Pb$_2$FeBiO$_6$ (Fm-3m, cubic), at a pressure of 5 GPa by DFT (PBEsol) (remark: not the ground state) => lattice constant a 8.042 Å, density 9.899 g/cm³, mean distance to the nearest neighbour 2.078 Å, shortest distance from Bi to its first shell of neighbours 2.178 Å, longest distance from Bi to its first shell of neighbours 2.178 Å, change in volume -3.435 %
Nb$_2$Si$_3$C$_5$ (P3m1, trigonal) by DFT (PBE) => energy of formation -0.01 eV/atom
lithium indium oxide (I4$_1$/amd, tetragonal), under biaxial strain of +2.4% in the (001) plane, other dimensions fixed by DFT (PBEsol) => mean distance to the nearest neighbour 2.180 Å, shortest distance from O to its first shell of neighbours 2.164 Å, longest distance from O to its first shell of neighbours 2.227 Å
La$_3$YN (Pm-3m, cubic) by DFT (PBE) => energy of formation -0.49 eV/atom
Ta$_6$AlSiC$_4$ (P-6m2, hexagonal) by r2SCAN meta-GGA => volume 13.0 Å³/atom
3C-silicon carbide, (001)-plane biaxial strain: -1% by non-SCC DFTB (tight binding) => volume 10.4 Å³/atom; vs measured: unstrained SiC (F-43m): volume = 10.35 Å³/atom (diffraction)
NbWV$_2$O$_8$ (Cmm2, orthorhombic), FM spin arrangement by DFT (PBEsol) => energy of formation -2.44 eV/atom
magnesium orthogermanate (Fd-3m, cubic) by revTPSS => volume 10.1 Å³/atom; vs measured: volume = 10.01 Å³/atom (diffraction)
SrCaTi2O6 (I4mm) by rigid-ion Morse (force field) (remark: doubtful) => volume 11.7 Å³/atom
Cd2Sn2Se3S (I4/mmm), at 1 GPa by r2SCAN meta-GGA => lattice constant a 5.791 Å, lattice constant c 11.43 Å, density 6.337 g/cm³, mean distance to the nearest neighbour 2.832 Å
PdNiGe$_2$ (Pmn2$_1$, orthorhombic), uniaxially strained by -1% along [001] by DFT (PBE) => volume 15.2 Å³/atom
PbMgSeTe (P3m1, trigonal), at a pressure of 3 GPa by revTPSS => hole mass (harmonic mean over directions) 0.432 m_e
BeSiCTe, 2D sheet by r2SCAN meta-GGA => energy of formation 0.59 eV/atom
MoReC$_2$Te$_2$ (P2/m, monoclinic) by DFT-LDA => density 9.166 g/cm³, mean distance to the nearest neighbour 2.232 Å, lattice constant a 5.556 Å, lattice constant b 3.149 Å, lattice constant c 6.188 Å, β of the conventional cell 110.1 °
W3TaFe8 (P3m1) by SevenNet-0 (machine-learned potential) => shear modulus (Hill average) 77.81 GPa, Young's modulus (Hill average) 210.8 GPa, elastic constant C11 355.4 GPa, elastic constant C12 183.3 GPa, elastic constant C13 180.9 GPa, elastic constant C33 376.2 GPa
IrPd$_2$NiSi$_4$ (Pm, monoclinic) by DFT-LDA => volume 13.6 Å³/atom
orthorhombic magnesium metasilicate perovskite by PBE+D3(BJ) => computed band gap 5.68 eV; vs measured: MgSiO3 (enstatite, Pbca): band gap = 8.8 eV (300 K, normal-incidence specular reflectance)
K₅RbI₆ (C2/m, #12) by WC => computed band gap 3.90 eV
Bi$_2$InSbTe$_6$, 2D sheet by rSCAN (remark: doubtful) => electron affinity 4.63 eV
Sc2La (Fd-3m) by AM05 => lowest optical phonon at the zone centre (negative if imaginary) -132.3 cm⁻¹
TaMoN (P3m1) by SevenNet-l3i5 (machine-learned potential) => elastic constant C44 71.56 GPa, Poisson's ratio (Hill average) 0.380, longitudinal speed of sound in a polycrystal 5.390 km/s, transverse speed of sound in a polycrystal 2.369 km/s, elastic Debye temperature 340.7 K
Er$_2$FeC$_4$ (Ibam, orthorhombic) by DFT (PBE) => energy of formation -0.32 eV/atom
CuF (F-43m) by AM05 (remark: doubtful: it includes the strain energy of another functional's geometry) => energy of formation -0.68 eV/atom
TiIrCoNi (Pmmm, orthorhombic) by DFT-LDA => volume 11.9 Å³/atom
K$_2$NiCl$_4$ (P4/mmm, tetragonal) by r2SCAN meta-GGA => density 2.317 g/cm³, mean distance to the nearest neighbour 2.486 Å, lattice constant a 6.971 Å, lattice constant c 4.111 Å, mean distance from the Ni site to its 4 nearest neighbours 2.193 Å
ScYN$_2$ (P3m1, trigonal), at a pressure of 3 GPa by HSE03 => computed band gap 2.11 eV
PbSiP$_2$ (P3m1, trigonal), at a pressure of 8 GPa by DFT-LDA (remark: without LO-TO splitting) => top optical phonon 526 cm-1
Al3P2As (Imm2), -2.25% uniaxial strain along [001] by DFT (PBEsol) => computed smallest direct gap 1.442 eV
VTa$_2$NbN$_4$ (P3m1, trigonal), using the ZrTa$_2$NbN$_4$ cell parameters by DFT (PBE) => net moment 0.02 μB/atom
Sr$_2$HfTiO$_6$ (Pmm2, orthorhombic) by DFT (PBE) => mean electron mass 2.21 m_e
MnSnTa$_2$O$_8$ (C2/m, monoclinic), ferromagnetic (110) planes stacked antiferromagnetically by DFT (PBEsol) => density 6.396 g/cm³, mean distance to the nearest neighbour 1.879 Å; vs measured: MnSnTa2O8 (wodginite, C2/c): density = 7.69 g/cm³ (single crystal, natural mineral)
PbWO$_5$ (Pc, monoclinic), using the SnWO$_5$ cell parameters by DFT (PBE) => mean distance to the nearest neighbour 1.918 Å, mean distance from the Pb site to its 5 nearest neighbours 2.138 Å